Calculated properties

formula  symmetry  case  functional  remark  result  experiment
Zr6CN3  R3  F substituting for N (site 1 of 3), 1 in 9  SevenNet-0 (machine-learned potential)  -  substitution energy E_sub -0.5 eV  -
Sn9Si3O16  C222  neutral H interstitial, 28-atom cell  PBEsol  doubtful  total spin magnetic moment of the cell 0.498 μ_B; maximum site-projected spin moment 0.114 μ_B  -
KNaGeF6(110)  F-43m  film 11.7 angstroms in thickness  revPBE+D3(BJ)  -  EA 2.9 eV  -
L12 Fe3Pt(111)  -  film 4.3 angstroms in thickness  PBE  -  density of states within about 0.2 eV of the Fermi energy 1.268 states/eV per atom; DOS spin polarization near E_F -62.74 %; maximum site-projected spin moment 2.899 μ_B  -
Sb2SSeTe  R3m  -  PBE+D3(BJ)  doubtful  total (electronic + ionic) dielectric constant 120  -
TiGaAl  I-4m2  substitutional nickel impurity at the aluminum site (next to 8 Al and 4 Ti), 1 out of 8  PBE  -  substitution energy E_sub -0.3 eV  -
chalcopyrite ZnSiP2  I-42d  (110) surface, 13.4 Å film  HSE06@PBE  -  calculated bandgap energy 1.6 eV  bulk ZnSiP2 (I-42d): band gap 2.07 eV (experimental pseudodirect gap quoted from Landolt-Börnstein)
ordered Mg0.25Cd0.5Zn0.25O  P3m1  neutral zinc vacancy, 32-atom cell, chemical potentials of the pure elements  PET-OMat-S (machine-learned potential)  -  energy of formation 5.5 eV  -
hexagonal WO3  P6/mmm  (11-20) surface, 5.0 Å film  PBE  -  workfunction 5.8 eV  WO3 (P21/c): work function 6.8 eV (photoemission spectroscopy)
BaSrRhO4  I4mm  -  PBEsol  -  magnetic moment 0.1 μB per atom  -
Ir3Ni2PtCu3  P31m  -  PBEsol  -  density of states within about 0.4 eV of the Fermi energy 1.184 states/eV per atom; DOS spin polarization near E_F -12.52 %; maximum site-projected spin moment 0.519 μ_B  -
InGaAlAsSb2  C222  -  LDA  -  calculated bandgap energy 0.0 eV  -
ordered Sn0.25Ge0.75  P63mc  substitutional gallium impurity at the germanium site (next to 3 Ge and 1 Sn), x_Ga = 4.17%  rSCAN  -  density of states within about 0.4 eV of the Fermi energy 0.120 states/eV per atom  -
wurtzite CdSe(10-10)  -  film 7.6 angstroms in thickness  PBE  -  VBM depth below vacuum 5.7 eV  CdSe (wurtzite, P63mc): ionisation energy 6.5 eV
Ga2Cu  -  (110) slab, film thickness ~10 Å  LDA  -  density of states within about 0.2 eV of the Fermi energy 0.347 states/eV per atom  -
ordered CuGa0.5Al0.5Se2  I-4  neutral copper vacancy (site 2 of 2), 40-atom cell, chemical potentials of the pure elements  PET-MAD-S 1.6 (machine-learned potential)  -  energy of formation 0.1 eV  -
TiAu4(110)  I4/m  film 4.6 angstroms in thickness  r2SCAN  -  density of states within about 0.2 eV of the Fermi energy 0.776 states/eV per atom  -
S  P3121  neutral lattice vacancy, 24-atom simulation cell  PBEsol  -  average nearest-neighbor outward relaxation at the defect site -0.130 Å; largest displacement of a host atom 0.323 Å  -
GeSiCSn(11-20)  R3m  film 5.6 angstroms in thickness  optB86b-vdW  -  workfunction 4.9 eV  -
Pt3SSe5  Cm  substitutional phosphorus impurity at the selenium site (site 5 of 5), 1 out of 15  LDA  -  density of states within about 0.4 eV of the Fermi energy 0.252 states/eV per atom  -
ScTaO4  Cmmm  subjected to -3% equibiaxial strain parallel to (100), a {110} plane of the underlying tetragonal lattice  PBEsol  -  unit-cell parameter a 6.646 Å; unit-cell edge length b 6.734 Å; length of lattice vector c 3.019 Å  -
TaSiC2  P3m1  substitutional bismuth impurity at the silicon site (site 3 of 3), 1 out of 9  PET-MAD-S 1.6 (machine-learned potential)  -  substitution energy E_sub 4.3 eV  -
ordered Hf1.5Zr0.5MoN3  R3  -  r²SCAN+SOC  doubtful: it includes the strain energy of another functional's geometry  ΔH_f -1.1 eV per atom  -
Hg3AsSe3SI  P63mc  -  PBE+D3(BJ)  -  ΔH_f -0.2 eV per atom  -